First-principles data

- Mo₆SnSi [#123]: PET-OMAD-S (machine-learned potential) (remark: without LO-TO splitting) highest zone-center phonon 291 cm⁻¹
- FeInO₄ [#14]: MACE-MPA-0 (machine-learned potential) (remark: without LO-TO splitting) highest zone-center phonon 527 cm⁻¹
- GeSc₂Te₄ [#119]: MACE-MPA-0 (machine-learned potential) (remark: without LO-TO splitting) highest zone-center phonon 186 cm⁻¹
- AuInSn [#160]: SevenNet-0 (machine-learned potential) (remark: without LO-TO splitting) highest zone-center phonon 125 cm⁻¹
- LiB [P63/mmc], on the lattice of RhB: GGA-PBEsol (remark: doubtful; without LO-TO splitting) highest zone-center phonon 628 cm⁻¹
- AuPd2NiSn2 [P3m1]: GGA-PBEsol (remark: without LO-TO splitting) highest zone-center phonon 208 cm⁻¹
- K₂O [#166]: rev-vdW-DF2 (remark: without LO-TO splitting) highest zone-center phonon 293 cm⁻¹
- Ba₂MgP₂ [#36]: PET-MAD-S 1.6 (machine-learned potential) (remark: without LO-TO splitting) highest zone-center phonon 289 cm⁻¹
- Ag₃TlGa₂Te₆ [#82]: GGA-PBEsol (remark: without LO-TO splitting) highest zone-center phonon 203 cm⁻¹
- UCo₂Ge₂ [#139], (001) biaxial strain, ε = +1.6%: SevenNet-l3i5 (machine-learned potential) (remark: without LO-TO splitting) highest zone-center phonon 271 cm⁻¹
- Ba₆CdAu [#139]: GGA-PBEsol (remark: without LO-TO splitting) highest zone-center phonon 102 cm⁻¹
- SrCr2NiF8 [Cmmm]: GGA-PBEsol (remark: without LO-TO splitting) highest zone-center phonon 465 cm⁻¹
- MgCd₂ZnTe₄ [#25]: PET-OMAD-S (machine-learned potential) (remark: without LO-TO splitting) highest zone-center phonon 249 cm⁻¹
- MoSeTe [#12]: rVV10 (remark: without LO-TO splitting) highest zone-center phonon 263 cm⁻¹
- willemite-type Zn₂GeO₄, [0001] axis strained uniaxially by -1%: HSE (remark: without LO-TO splitting) highest zone-center phonon 811 cm⁻¹; vs expt.: unstrained Zn2GeO4 (R-3): highest zone-centre phonon 802 cm⁻¹ (micro-Raman)
- C₆H₄Br₂O₂S [#7]: rVV10 (remark: without LO-TO splitting) highest zone-center phonon 3061 cm⁻¹
- W₅Ni [#65]: EAM (force field) (remark: without LO-TO splitting) highest zone-center phonon 230 cm⁻¹
- C₆H₁₂N₄O₈Si [#2]: MACE-MPA-0+D3(BJ) (machine-learned potential) (remark: doubtful: it relaxed to a cell whose proportions differ from the given one's by over 8%; without LO-TO splitting) highest zone-center phonon 3087 cm⁻¹
- Lu2Zn3Si [Fmmm]: GGA-PBEsol (remark: without LO-TO splitting) highest zone-center phonon 329 cm⁻¹
- Cd₃Hg₂Se₄Te [#44]: Stillinger-Weber (force field) (remark: without LO-TO splitting) highest zone-center phonon 242 cm⁻¹
- SrMnAgP [#129]: PET-OMat-S (machine-learned potential) (remark: without LO-TO splitting) highest zone-center phonon 358 cm⁻¹
- Co₃Ni [#166]: MEAM (force field) (remark: without LO-TO splitting) highest zone-center phonon 296 cm⁻¹
- CrTa₄VB₆ [#10]: MACE-MPA-0 (machine-learned potential) (remark: without LO-TO splitting) highest zone-center phonon 699 cm⁻¹
- Ge₄SeTe₃ [#8]: PET-MAD-S 1.6 (machine-learned potential) (remark: without LO-TO splitting) highest zone-center phonon 186 cm⁻¹
- Na5CuO2Te [P4/mmm]: GGA-PBEsol (remark: without LO-TO splitting) highest zone-center phonon 645 cm⁻¹
- YPd₅S [#123]: MACE-MPA-0 (machine-learned potential) (remark: without LO-TO splitting) highest zone-center phonon 210 cm⁻¹
- Ir₇Ge₃Si [#187]: MACE-MPA-0 (machine-learned potential) (remark: without LO-TO splitting) highest zone-center phonon 302 cm⁻¹
- PdCo₂PtSn₂ [#156]: PET-OMat-S (machine-learned potential) (remark: without LO-TO splitting) highest zone-center phonon 208 cm⁻¹
- MnNi₆Mg [#187]: PET-OMat-S (machine-learned potential) (remark: without LO-TO splitting) highest zone-center phonon 368 cm⁻¹
- Hf₄Ru₅Ga [#123]: MACE-MPA-0 (machine-learned potential) (remark: without LO-TO splitting) highest zone-center phonon 218 cm⁻¹
- YScSb [#129]: PET-MAD-S 1.6 (machine-learned potential) (remark: without LO-TO splitting) highest zone-center phonon 258 cm⁻¹
- MnRh₄CuGa₂ [#123]: PET-OMat-S (machine-learned potential) (remark: without LO-TO splitting) highest zone-center phonon 250 cm⁻¹